First-principles data

Crystal & Symmetry & System & Method & Remark & Result & experimental value \\
\hline
AlCo2Ti & #123 & - & SevenNet-0 (machine-learned potential) & - & lowest zone-center optical phonon frequency (negative if imaginary) 102.4 cm⁻¹ & - \\
Ca3RbSr2 & #123 & - & PET-MAD-S 1.6 (machine-learned potential) & - & B0 10 GPa & - \\
Ta2Ti2GeSi & P4mm & - & r2SCAN-L & - & atomic volume 15.9 Å³ per atom & - \\
Al4NiPdRu4 & #38 & - & r2SCAN+rVV10 & - & density of states within about 0.4 eV of the Fermi energy 0.966 states/eV per atom & - \\
N2OTaY & #46 & - & SevenNet-0 (machine-learned potential) & - & B0 199 GPa & - \\
As2In4NP & #160 & uniaxial [1-100] strain of -2% & DFT-HSE06 & - & atomic volume 24.1 Å³ per atom & - \\
Hf2O8SiTi & #119 & P = 9 GPa & DFT-PBEsol & - & lowest zone-center optical phonon frequency (negative if imaginary) 54.91 cm⁻¹; average κL at 300 K 4.543 W/m·K; lattice thermal conductivity κ⊥ (normal to c) at 300 K 4.665 W/m·K; κL along the c axis at 300 K 4.298 W/m·K; κl,avg (300 K, no isotope scattering) 4.551 W/m·K & - \\
PtSiSn2Sr & #107 & - & DFT-HSE06 & without LO-TO splitting & ω_max(Γ) 358 cm⁻¹ & - \\
Al2AuY & #63 & - & SevenNet-l3i5 (machine-learned potential) & - & atomic volume 19.7 Å³ per atom & - \\
CaFO & #12 & - & r2SCAN+D3(BJ) & - & atomic volume 12.9 Å³ per atom & - \\
Al2C2TaTi3 & #156 & - & OFR2 & - & E_f -0.77 eV atom⁻¹ & - \\
Ba2Ni2Pt & P-3m1 & - & DFT-HSE06 & - & B0 31 GPa & - \\
CuInSn & #129 & - & DFT-r2SCAN & - & atomic volume 21.4 Å³ per atom & - \\
MgRhZr2 & #99 & P = 4.5 GPa & optB88-vdW & - & atomic volume 18.8 Å³ per atom & - \\
NaCaLuF6 & P3 & - & DFT (LDA) & doubtful & hole effective mass (harmonic mean over directions) 9.156 m0 & - \\
CsGeO6I & P312 & - & DFT-PBEsol & doubtful & hole effective mass (harmonic mean over directions) 2.777 m0 & - \\
InSe & #12 & under biaxial strain of +1.5% in the (100) plane, other dimensions fixed & PET-MAD-S 1.6+D3(BJ) (machine-learned potential) & doubtful: it relaxed to a cell whose proportions differ from the given one's by over 8%; without LO-TO splitting & ω_max(Γ) 224 cm⁻¹ & unstrained InSe (gamma (layered), R3m): highest zone-centre phonon = 227 cm⁻¹ (Raman) \\
InN2Sc & #59 & uniaxial [001] strain of -1% & DFT-PBEsol & - & atomic volume 11.8 Å³ per atom & - \\
Li3ScBi2 & P-3m1 & on the lattice of Li3TbBi2 & DFT-PBEsol & without LO-TO splitting & ω_max(Γ) 359 cm⁻¹ & - \\
BaCu2B2 & I4/mmm & - & OFR2 & - & density of states within about 0.2 eV of the Fermi energy 0.337 states/eV per atom & - \\
Cu2Mg3Rh & #123 & - & DFT-PBEsol & - & atomic volume 14.9 Å³ per atom & - \\
BiKS2 & #164 & - & DFT-r2SCAN & - & E_onset (α = 10 μm⁻¹) 2.594 eV; power reflection coefficient at 589 nm 28.48 %; refractive index at 589 nm 3.288; optical constant k at λ = 589 nm 0.013; refractive index at 193 nm 0.554; optical constant k at λ = 193 nm 1.357 & - \\
AgGaPt2 & #139 & in the MgPt2Ga lattice & WC & - & density of states within about 0.2 eV of the Fermi energy 0.256 states/eV per atom; avg. Fermi velocity vF 9.763 10⁵ m/s; isotropically averaged Drude plasma energy 6.958 eV; Drude plasma frequency for light polarized in the basal plane 6.160 eV; ħω_p,c 8.328 eV; ρ0λ averaged over transport directions 10.82 10⁻¹⁶ Ω m² & - \\
Os2O5 & C2/m & - & DFT-PBEsol & - & average Os-site bond length (6 nearest neighbors) 1.940 Å & - \\